DFT results

Q: What does r2SCAN give for Sc2CuO (R3m)?
A: The atomic volume is 14.6 Å³/atom.

Task: estimate the OFR2 result for InGa4 (C2/m).
Answer: atomic volume 20.4 Å³/atom

Task: estimate the rev-vdW-DF2 result for Re2VNb (Fm-3m).
Answer: atomic volume 15.1 Å³/atom

Task: estimate the r2SCAN result for Cd2MgSe3 (P3m1).
Answer: atomic volume 28.0 Å³/atom

Task: estimate the r2SCAN result for KMgAgTe2 (I-4m2).
Answer: atomic volume 31.1 Å³/atom

Q: What does PBEsol+D3 give for AuK5O2Te (P4/mmm)?
A: The atomic volume is 28.5 Å³/atom.

Experimentally, unstrained H4NBr (P4/nmm) has a volume of 11.70 Å³/atom (diffraction).
Task: estimate the rVV10 result for tetragonal H4NBr (under uniaxial strain of -0.75% in the [100] direction).
Answer: atomic volume 11.0 Å³/atom

Task: estimate the MACE-MPA-0 (machine-learned potential) result for HfSc2MgO6 (R3).
Answer: atomic volume 11.9 Å³/atom

Q: What does MACE-MPA-0 (machine-learned potential) give for Al3GaN2P2 (Pm) (under uniaxial strain of +1.5% in the [001] direction)?
A: The atomic volume is 15.1 Å³/atom.

Task: estimate the HSE06 result for BiLaRb2S4 (P2/m).
Answer: atomic volume 29.7 Å³/atom

Task: estimate the SevenNet-l3i5 (machine-learned potential) result for InSr3O (Pm-3m).
Answer: atomic volume 28.9 Å³/atom

Task: estimate the LDA result for Ge3Si7 (R3m).
Answer: atomic volume 20.7 Å³/atom

In the lab, SnPdHf (F-43m) shows a volume of 20.83 Å³/atom (diffraction).
Task: estimate the PET-OMAD-S (machine-learned potential) result for SnPdHf (Cmcm).
Answer: atomic volume 18.4 Å³/atom

Task: estimate the HSE06 result for AZTS (I-42m) (biaxially strained by +0.5% in the (110) plane).
Answer: atomic volume 23.4 Å³/atom

Task: estimate the LDA result for Ag2SeS (Cm) (remark: doubtful: it relaxed to a cell whose proportions differ from the given one's by over 8%).
Answer: atomic volume 18.2 Å³/atom

Task: estimate the r2SCAN result for Pt3HfMg2 (P4/mmm).
Answer: atomic volume 16.6 Å³/atom

Task: estimate the TPSS result for Mg6LaSc (P4/mmm).
Answer: atomic volume 24.3 Å³/atom

Q: What does r2SCAN give for Sn2CaSb (P4/mmm) (biaxially strained by -3% in the (001) plane)?
A: The atomic volume is 26.7 Å³/atom.

Task: estimate the optB88-vdW result for V2In (I4/mmm) (-1.5% uniaxial strain along [001]).
Answer: atomic volume 16.0 Å³/atom

Task: estimate the PBEsol result for RhPtMo2 (Pmm2).
Answer: atomic volume 14.5 Å³/atom

Task: estimate the PET-OMAD-S (machine-learned potential) result for LuScN2 (Cmmm).
Answer: atomic volume 11.9 Å³/atom

Task: estimate the HSE06 result for WVZr (Imma).
Answer: atomic volume 17.3 Å³/atom

Task: estimate the PBEsol result for magnesium carbodiimide (P6_3/mmc).
Answer: atomic volume 10.9 Å³/atom

Q: What does r2SCAN+SOC give for PtMg2Sr (R3m)?
A: The atomic volume is 26.2 Å³/atom.